Experiment gives BiFS2Sr (P4/nmm) an optical gap of 1.07 eV (at an unstated temperature, by optical absorption, on a powder). Within r2SCAN+D4, BiFS2Sr (P4/nmm, #129) (remark: doubtful: the k-points may have missed a band edge, or a crossing of bands) is found to have a calculated band gap of 1.07 eV.

the calcium zirconium antimonide CaZrSb2 (R-3m, #166) (in the unit cell of CaZrBi2) was studied in DFT (PBE), where its average distance from each atom to its closest neighbor equals 3.063 Å and its ⟨d⟩ from the Sb site to its 6 NNs equals 3.124 Å.

Al3CuS3Te2 (P-62m, #189) was studied in DFT-LDA, where its average volume per atom equals 26.8 Å^3/atom.

CN3Nb4 (Pmm2, #25) ([100]–[001] shear strain: +2.25%) was studied in DFT (PBE), where its calculated band gap equals 0.00 eV.

In the lab, YTaO4 (phase not stated) at ambient pressure shows an optical gap of 5.2 eV (luminescence excitation spectrum). Within GW (G0W0@PBE), YTaO4 (P-4m2) (at 2.5 GPa) is found to have a calculated band gap of 3.66 eV.

PtAg3 intermetallic (Cmmm, #65) was studied in revPBE, where its average volume per atom equals 17.7 Å^3/atom.

Within r2SCAN meta-GGA, GeHfO2S (P4/mmm) is found to have a mass density of 6.304 g cm⁻³, an average distance from each atom to its closest neighbor of 2.284 Å, a lattice parameter a of 3.999 Å, a unit cell dimension c of 5.193 Å and a ⟨d⟩ from the Ge site to its 12 NNs of 3.127 Å.

LiMoO5P (Pnma, #62) ((100) biaxial strain, ε = +0.5%) was studied in DFT-LDA, where its longest center-to-vertex distance in the Mo coordination polyhedron equals 2.103 Å and its strain perpendicular to the (100) plane equals -0.185 %.

Within DFT (PBEsol), Mg2Zn2SSe3 (P3m1) (-0.5% biaxial strain in the (0001) plane) is found to have a calculated lowest direct bandgap of 1.782 eV.

Within optB88-vdW, SnMoS4 (Cm) is found to have a DOS within ~0.2 eV of EF of 0.333 states/eV per atom.

Experiment gives Na3Hg (α, Na3As type, P63/mmc) a density of 3.56 g/cm³ (307 K, X-ray density from lattice parameters). Within DFT (PBEsol), Na3Hg intermetallic (I4/mmm, #139) is found to have a mass density of 4.091 g cm⁻³, an average distance from each atom to its closest neighbor of 3.288 Å, a lattice parameter a of 5.372 Å, a unit cell dimension c of 7.583 Å and a ⟨d⟩ from the Na site to its 12 NNs of 3.457 Å.

Within DFT-LDA, Ge6SiSn5 (P3m1, #156) ((11-20) biaxial strain, ε = -2%) (remark: doubtful) is found to have a strain-induced change in total energy of 8.556 meV atom⁻¹.